Simulation summary

Within PBEsol, YNiGe [P63/mmc] (on the lattice of YNiSi) is found to have a density of states within about 0.2 eV of the Fermi energy of 0.903 states/eV per atom and a largest on-site spin moment of 0.000 μB.
TiAg<sub>2</sub>In [P2/m, monoclinic] (at the lattice parameters of ZrAg<sub>2</sub>In) was studied in HSE06, where its density of states within about 0.2 eV of the Fermi energy equals 0.515 states/eV per atom and its ⟨v<sub>F</sub>⟩ equals 4.468 10⁵ m/s.
Within LDA, NbMoRu [P4/nmm, tetragonal] is found to have a density of states within about 0.2 eV of the Fermi energy of 0.782 states/eV per atom.
L10 VIr [P4/mmm] (+0.5% biaxial strain in the (100) plane) was studied in r²SCAN, where its density of states within about 0.2 eV of the Fermi energy equals 1.043 states/eV per atom, its ⟨v<sub>F</sub>⟩ equals 4.564 10⁵ m/s, its strain energy equals 1.317 meV atom⁻¹ and its direction-averaged in-plane stress σ<sub>ip</sub> (positive for tension) equals 2.920 GPa.
Within r²SCAN+SOC, TiWPtAl<sub>3</sub> [Amm2, orthorhombic] ([010] axis strained by -3%, remaining dimensions unchanged) is found to have a density of states within about 0.2 eV of the Fermi energy of 0.272 states/eV per atom, a strain energy of 10.90 meV atom⁻¹ and a uniaxial tensile stress (negative in compression) of -8.078 GPa.
Within MS-B86bl, HfSnS<sub>2</sub>Te<sub>2</sub> [P3m1, trigonal] ([11-20] axis strained by +3%, remaining dimensions unchanged) is found to have a density of states within about 0.2 eV of the Fermi energy of 0.181 states/eV per atom.
Within HSE06, Ni4AuCuSn2 [Amm2] is found to have a density of states within about 0.2 eV of the Fermi energy of 0.356 states/eV per atom.
In3Ga [Pm-3m] was studied in WC, where its density of states within about 0.2 eV of the Fermi energy equals 0.492 states/eV per atom and its ⟨v<sub>F</sub>⟩ equals 11.17 10⁵ m/s.
TiCu<sub>2</sub> [Fd-3m, cubic] was studied in PBEsol+SOC, where its density of states within about 0.2 eV of the Fermi energy equals 1.199 states/eV per atom, its largest on-site spin moment equals 1.076 μB and its magnitude of the largest atomic orbital magnetic moment equals 0.013 μB.
BaZn [P4/mmm, tetragonal] (at the lattice parameters of BaMg) was studied in HISS, where its density of states within about 0.2 eV of the Fermi energy equals 0.777 states/eV per atom and its ⟨v<sub>F</sub>⟩ equals 5.649 10⁵ m/s.
Ba<sub>2</sub>MnZn<sub>2</sub>As<sub>2</sub>O<sub>2</sub> [I4/mmm, tetragonal] (under biaxial strain of +1% in the (001) plane) was studied in r²SCAN+rVV10, where its density of states within about 0.2 eV of the Fermi energy equals 0.053 states/eV per atom, its spin polarization near the Fermi level equals 45.07 %, its largest on-site spin moment equals 4.190 μB, its strain energy equals 1.983 meV atom⁻¹ and its direction-averaged in-plane stress σ<sub>ip</sub> (positive for tension) equals 1.654 GPa.
Hf<sub>4</sub>ZnSnN<sub>2</sub> [P-6m2, hexagonal] was studied in vdW-DF3-opt2, where its density of states within about 0.2 eV of the Fermi energy equals 0.337 states/eV per atom.
SrCaBr<sub>2</sub> [R-3m, rhombohedral] ([1-100] axis strained by +3%, remaining dimensions unchanged) was studied in optB86b-vdW, where its density of states within about 0.2 eV of the Fermi energy equals 0.609 states/eV per atom and its ⟨v<sub>F</sub>⟩ equals 3.257 10⁵ m/s.
Sr<sub>2</sub>CuGe [Amm2, orthorhombic] was studied in OFR2, where its density of states within about 0.2 eV of the Fermi energy equals 0.594 states/eV per atom and its ⟨v<sub>F</sub>⟩ equals 3.398 10⁵ m/s.
NbZrCu<sub>2</sub> [P4mm, tetragonal] was studied in HSE06, where its density of states within about 0.2 eV of the Fermi energy equals 0.314 states/eV per atom, its ⟨v<sub>F</sub>⟩ equals 5.867 10⁵ m/s, its G<sub>H</sub> equals 54.42 GPa, its Young's modulus (Voigt–Reuss–Hill average) equals 145.1 GPa, its elastic stiffness c11 equals 184.5 GPa and its elastic stiffness c12 equals 121.2 GPa.
Within PBEsol, Ni<sub>8</sub>N [Fm-3m, cubic] is found to have a density of states within about 0.2 eV of the Fermi energy of 1.379 states/eV per atom, a spin polarization near the Fermi level of -41.61 %, a G<sub>H</sub> of 76.06 GPa, a Young's modulus (Voigt–Reuss–Hill average) of 205.5 GPa, an elastic stiffness c11 of 308.8 GPa and an elastic stiffness c12 of 190.6 GPa.
Ti4IrAg [P4/mmm] (at 4 GPa) was studied in LDA, where its density of states within about 0.2 eV of the Fermi energy equals 0.540 states/eV per atom.
Within r²SCAN, L21 TaCo<sub>2</sub>Al (ε<sub>biax</sub> = -2.25% in the (001) plane, all other strains zero) is found to have a density of states within about 0.2 eV of the Fermi energy of 0.203 states/eV per atom, a ⟨v<sub>F</sub>⟩ of 4.883 10⁵ m/s, a spin polarization near the Fermi level of 100 %, a largest on-site spin moment of 1.137 μB, a strain energy of 21.07 meV atom⁻¹ and a direction-averaged in-plane stress σ<sub>ip</sub> (positive for tension) of -12.22 GPa. Experimentally, unstrained TaCo2Al (Fm-3m) has an ordered moment of 0.75 μB (for Co).
PdAuAgIn [I-4m2, tetragonal] (under biaxial strain of -2.4% in the (100) plane) was studied in TM, where its density of states within about 0.2 eV of the Fermi energy equals 0.366 states/eV per atom, its ⟨v<sub>F</sub>⟩ equals 9.573 10⁵ m/s, its strain energy equals 7.455 meV atom⁻¹ and its direction-averaged in-plane stress σ<sub>ip</sub> (positive for tension) equals -3.584 GPa.
Within revTPSS, YPt<sub>5</sub>As [P4/mmm, tetragonal] is found to have a density of states within about 0.2 eV of the Fermi energy of 0.276 states/eV per atom.
Within LAK, Ga4BAs3Sb2 [R3m] (on the lattice of Al4BAs3Sb2) is found to have a density of states within about 0.2 eV of the Fermi energy of 0.049 states/eV per atom.
Within PBEsol, ZrTa<sub>2</sub>Hf<sub>3</sub> [P4/mmm, tetragonal] is found to have a density of states within about 0.2 eV of the Fermi energy of 1.704 states/eV per atom, a G<sub>H</sub> of 18.38 GPa, a Young's modulus (Voigt–Reuss–Hill average) of 52.54 GPa, an elastic stiffness c11 of 127.2 GPa, an elastic stiffness c12 of 124.8 GPa and an elastic stiffness c13 of 119.7 GPa.
KPt<sub>2</sub>As<sub>2</sub> [I4/mmm, tetragonal] was studied in r²SCAN, where its density of states within about 0.2 eV of the Fermi energy equals 0.434 states/eV per atom, its Drude plasma energy ħω_p averaged over directions equals 5.155 eV, its unscreened plasma energy in the basal plane equals 6.243 eV, its c-axis Drude plasma frequency equals 1.325 eV, its direction-averaged ρλ equals 13.85 10⁻¹⁶ Ω m² and its ρ<sub>0λ</sub> within the basal plane equals 9.450 10⁻¹⁶ Ω m².
WP2 [Cmc21] (-2% biaxial strain in the (100) plane) was studied in r²SCAN, where its density of states within about 0.2 eV of the Fermi energy equals 0.178 states/eV per atom, its strain energy equals 16.61 meV atom⁻¹ and its direction-averaged in-plane stress σ<sub>ip</sub> (positive for tension) equals -9.239 GPa.